Computed values

trigonal NbPt2S2Se4 [P3m1, no. 156] by r2SCAN+rVV10 -> electronic DOS in a window of about ±0.2 eV centered on the Fermi energy 0.326 states/eV per atom
Sn3Pt2S8Se2 [P3m1], -1% uniaxial strain along [11-20] by DD-r2SCANH -> computed bandgap 1.22 eV
monoclinic CuAlW2O8 [C2/c, no. 15] by HSEsol -> volume per atom 10.3 Å^3/atom
rhombohedral AgNa2YCl6 [R3, no. 146] by r²SCAN -> volume per atom 25.6 Å^3/atom
BaCaLa2Rh [P4/mmm] by HSE06 -> computed bandgap 0.00 eV
trigonal Hf2SnSe6 [P-3m1, no. 164], +0.5% (0001) biaxial strain by PET-MAD-S 1.6+D3(BJ) (machine-learned potential) -> frequency of the lowest Γ-point optical mode (negative values denote imaginary frequencies) 17.83 cm-1
trigonal Sr2CaO3 [P-3m1, no. 164], (0001) in-plane biaxial strain of +1%, no out-of-plane cell relaxation by r²SCAN (remark: without LO-TO splitting) -> top zone-centre optical mode 466 cm-1
tetragonal Sr3ZnO4 [I-42m, no. 121] by PET-MAD-S 1.6 (machine-learned potential) (remark: doubtful: the cell is unstable against strain in DFT) -> elastic modulus C11 206.3 GPa, elastic modulus C12 73.79 GPa, elastic modulus C13 52.71 GPa, elastic modulus C33 56.64 GPa, elastic modulus C44 10.85 GPa
monoclinic GaScIn2N4 [Cm, no. 8], +2% (100) biaxial strain by MS-B86bl -> computed min. direct gap 1.364 eV
tetragonal YLuV2Se8 [I-4, no. 82], +1.5% (001) biaxial strain by r²SCAN -> strain perpendicular to the (001) plane -1.730 %
monoclinic W2MoS6 [Cm, no. 8], +2.4% (001) biaxial strain by r²SCAN -> computed min. direct gap 1.522 eV
monoclinic SbTe5 [P2/m, no. 10], +2% (001) biaxial strain by revTPSS -> electronic DOS in a window of about ±0.2 eV centered on the Fermi energy 0.473 states/eV per atom
Sr3La4O9 [R3] by HSE06 -> ΔE_f -3.14 eV/atom
triclinic Cs3CuF6 [P-1, no. 2] by HISS (remark: doubtful) -> hole effective mass m_h* harmonically averaged over directions 1.609 m0
trigonal GeSn6C [P3m1, no. 156] by PET-OMAD-S (machine-learned potential) (remark: without LO-TO splitting) -> top zone-centre optical mode 501 cm-1
monoclinic Al3PAsSb [Cm, no. 8] by TASK -> computed bandgap 1.71 eV
monoclinic Ag3As11 [Cm, no. 8], -1% (001) biaxial strain by MACE-MPA-0 (machine-learned potential) -> strain-induced change in total energy 0.868 meV/atom
tetragonal ScZrRuPt [I-4m2, no. 119] by r²SCAN -> computed bandgap 0.00 eV
C15 MgZn2 by MACE-MPA-0 (machine-learned potential) -> ΔE_f -0.12 eV/atom; vs experimental value: MgZn2 (MgZn2 type (C14), P63/mmc): formation enthalpy = -32.7 kJ/mol (298 K)
tetragonal ZrTe [P4/nmm, no. 129] by rVV10 -> frequency of the lowest Γ-point optical mode (negative values denote imaginary frequencies) 64.36 cm-1
γ-InSe [R3m] by HSE06+D3 (remark: without LO-TO splitting) -> top zone-centre optical mode 230 cm-1; vs experimental value: highest zone-centre phonon = 227 cm⁻¹ (gamma (layered), Raman)
tetragonal Ti2TaAl5 [I4/mmm, no. 139] by LDA -> ΔE_f -0.35 eV/atom
Cd3ZnTe4 [Amm2], +3% uniaxial strain along [100] by PET-OMat-S+D3(BJ) (machine-learned potential) -> frequency of the lowest Γ-point optical mode (negative values denote imaginary frequencies) 21.87 cm-1
BeZnSn2As4 [I-4], on the lattice of BeCdSn2As4 by r²SCAN -> computed min. direct gap 0.542 eV